Simulation summary

Task: estimate the DFT (r2SCAN) result for Mo5Ge3 (space group I4/mcm) (-1.6% biaxial strain in the (001) plane).
Answer: volume 15 Å³ per atom

Q: What does DFT (LDA) give for AlB<sub>3</sub>As<sub>4</sub> (space group Imm2) (remark: doubtful)?
A: The density of states within about 0.2 eV of the Fermi energy is 0.056 states/eV per atom.

Q: What does DFT (r2SCAN) give for Cs<sub>4</sub>Ge<sub>3</sub>S<sub>3</sub> (space group Fmm2) (at 1.5 GPa)?
A: The volume is 34 Å³ per atom.

Q: What does rev-vdW-DF2 give for CrSBr (space group Pmmn) (at 2 GPa)?
A: The maximum local spin moment is 2.869 Bohr magnetons.
In experiments on CrSBr (Pmmn), the ordered moment is 3.09 μB (for Cr, at 1.8 K, by neutron diffraction, on a powder).

Task: estimate the DFT (r2SCAN) result for intermetallic AuAg<sub>2</sub>CuIn<sub>12</sub> (space group Pmm2) (+1.6% biaxial strain in the (100) plane, other dimensions held).
Answer: average nearest-neighbor distance ⟨d<sub>NN</sub>⟩ 2.810 Å, minimum first-shell distance around Au 2.807 Å and maximum first-shell bond length around gold 3.007 Å

Task: estimate the PBE+D3(BJ) result for ordered In<sub>0.25</sub>Ga<sub>0.75</sub>Te (space group P3m1).
Answer: VRH shear modulus G 16.18 GPa, aggregate Young's modulus Y (VRH) 40.18 GPa, second-order elastic constant C<sub>11</sub> 66.20 GPa, second-order elastic constant C<sub>12</sub> 18.78 GPa, second-order elastic constant C<sub>13</sub> 10.22 GPa and second-order elastic constant C<sub>33</sub> 35.65 GPa

Task: estimate the r2SCAN+rVV10 result for hafnium niobium molybdenum carbide (Hf<sub>2</sub>Nb<sub>2</sub>MoC<sub>5</sub>) (space group R-3m).
Answer: volume 11 Å³ per atom

Task: estimate the PBE+D3(BJ) result for ZnNSe<sub>3</sub> (space group C2/m).
Answer: volume 19 Å³ per atom

Q: What does r2SCAN+D3(BJ) give for ZnCdGaSc3O8 (space group R3m)?
A: The bulk modulus is 167 GPa.

Q: What does MACE-MPA-0 (machine-learned potential) give for Ga<sub>2</sub>AlNAs<sub>2</sub> (space group Imm2)?
A: The bulk modulus is 76 GPa.

Q: What does PET-OMAD-S (machine-learned potential) give for hafnium titanium molybdenum silicide (HfTi<sub>2</sub>MoSi<sub>4</sub>) (space group Pmmm) (remark: without LO-TO splitting)?
A: The top zone-centre optical mode is 388 cm^-1.

Task: estimate the DFT (PBE) result for alpha-Al2O3 (space group R-3c).
Answer: VRH shear modulus G 145.7 GPa, aggregate Young's modulus Y (VRH) 360.9 GPa, second-order elastic constant C<sub>11</sub> 448.2 GPa, second-order elastic constant C<sub>12</sub> 149.0 GPa and second-order elastic constant C<sub>13</sub> 106.6 GPa
In experiments on it, the shear modulus is 152 GPa (α, 99.5% purity commercial ceramic), the Young's modulus is 380 GPa (FP fiber), the C11 is 496.9 GPa (α), the C12 is 164 GPa (trigonal (-3m), single crystal) and the C13 is 115 GPa (sapphire, 293 K).

Q: What does DFT (PBEsol) give for lead silicide (PbSi<sub>5</sub>) (space group P3m1) (+1.2% uniaxial strain along [0001])?
A: The density of states within about 0.2 eV of the Fermi energy is 0.174 states/eV per atom, the energy difference ΔE with respect to the unstrained lattice is 1.315 meV atom⁻¹ and the uniaxial stress (tension positive) is 1.422 GPa.

Q: What does DFT (PBEsol) give for a two-dimensional (2D) nanosheet of GeSb<sub>2</sub>Se<sub>4</sub>?
A: The frequency of the lowest Γ-point optical mode (negative values denote imaginary frequencies) is 39.43 cm^-1.

Q: What does DFT (r2SCAN) give for BaBVO<sub>5</sub> (space group P3<sub>2</sub>21)?
A: The magnetic moment per atom is 0.0 μB per atom.

Q: What does PET-MAD-S 1.6 (machine-learned potential) give for gold bismuth niobium oxide (AuBiNb<sub>2</sub>O<sub>6</sub>) (space group Pmm2) (-1.5% biaxial strain in the (100) plane)?
A: The volume is 13 Å³ per atom.

Task: estimate the PBE+U result for calcium cobalt fluoride (CaCoF<sub>4</sub>) (space group C2/c).
Answer: maximum local spin moment 2.790 Bohr magnetons

Q: What does r2SCAN+rVV10 give for Sn<sub>4</sub>C<sub>3</sub>Ge (space group Amm2) (remark: doubtful: it includes the strain energy of another functional's geometry)?
A: The ΔE<sub>f</sub> is 0.8 eV/atom.

Task: estimate the DFT (PBEsol) result for KBi2 (space group Fd-3m).
Answer: bulk modulus 33 GPa

Q: What does DFT (PBE) give for Pd<sub>2</sub>GeBi (space group Cm) (at 2.5 GPa)?
A: The unit-cell parameter a is 6.993 Å, the lattice parameter b is 8.443 Å, the lattice parameter c is 5.403 Å, the density is 10.81 g/cm³, the average nearest-neighbor distance ⟨d<sub>NN</sub>⟩ is 2.709 Å and the minimum first-shell distance around Ge is 2.632 Å.

Task: estimate the rVV10 result for TaSi4C3Ge2 (space group P3m1).
Answer: volume 15 Å³ per atom

Task: estimate the MACE-MPA-0 (machine-learned potential) result for MgZnTe2 (space group R3m) (-0.5% uniaxial strain along [11-20]).
Answer: energy difference ΔE with respect to the unstrained lattice 0.114 meV atom⁻¹ and uniaxial stress (tension positive) -0.227 GPa

Q: What does SevenNet-l3i5 (machine-learned potential) give for tungsten cobalt nickel silicide (WCo<sub>2</sub>Ni<sub>2</sub>Si<sub>7</sub>) (space group R3m) (+1% biaxial strain in the (0001) plane)?
A: The energy difference ΔE with respect to the unstrained lattice is 1.805 meV atom⁻¹ and the average in-plane stress (tensile positive) is 2.163 GPa.

Q: What does BLYP give for rubidium sodium iron fluoride (Rb<sub>2</sub>NaFeF<sub>6</sub>) (space group Fm-3m)?
A: The magnetic moment per atom is 0.5 μB per atom.

Q: What does PET-MAD-S 1.6 (machine-learned potential) give for ZrSiO4 (space group Cmmm)?
A: The VRH shear modulus G is 136.7 GPa and the aggregate Young's modulus Y (VRH) is 347.1 GPa.
As measured, ZrSiO4 (phase not stated) has a shear modulus of 109 GPa (isotropic average). As measured, ZrSiO4 (zircon, I41/amd) has a Young's modulus of 207 GPa (ceramic, 5-15% porosity).

Q: What does DFT (PBE) give for InGa2P3 (space group P3m1) (-2.4% biaxial strain in the (11-20) plane)?
A: The calculated band gap E<sub>g</sub> is 0.9 eV.

Task: estimate the r2SCAN+D3(BJ) result for niobium tungsten sulfide (NbW<sub>3</sub>S<sub>8</sub>) (space group Pmm2) (+1.2% biaxial strain in the (010) plane).
Answer: volume 19 Å³ per atom

Task: estimate the r2SCAN+SOC result for indium telluride (InTe) (space group I4/mcm) (remark: without LO-TO splitting).
Answer: top zone-centre optical mode 186 cm^-1

Task: estimate the DFT (PBEsol) result for InGaO3 (space group R-3) (at 8 GPa).
Answer: unit-cell parameter a 5.186 Å, lattice parameter c 13.87 Å, density 7.172 g/cm³, average nearest-neighbor distance ⟨d<sub>NN</sub>⟩ 1.962 Å, minimum first-shell distance around Ga 1.932 Å and maximum first-shell bond length around gallium 2.047 Å

Task: estimate the DFT (LDA) result for manganese tantalum phosphide (MnTaP<sub>2</sub>) (space group P-3m1).
Answer: density of states within about 0.2 eV of the Fermi energy 0.587 states/eV per atom, average band velocity magnitude at E<sub>F</sub> 3.109 10⁵ m/s, spin polarization ratio near the Fermi energy -7.31 % and maximum local spin moment 1.789 Bohr magnetons

Q: What does DFT (PBE) give for PbSi<sub>2</sub>Ge<sub>3</sub> (space group Cm) (remark: without LO-TO splitting)?
A: The top zone-centre optical mode is 372 cm^-1.

Q: What does GFN1-xTB (tight binding) give for zinc-blende Si<sub>0.5</sub>Ge<sub>0.5</sub>?
A: The VRH shear modulus G is 39.34 GPa, the aggregate Young's modulus Y (VRH) is 100.7 GPa and the total energy with respect to the Pmm2 structure is 6.76 meV atom⁻¹.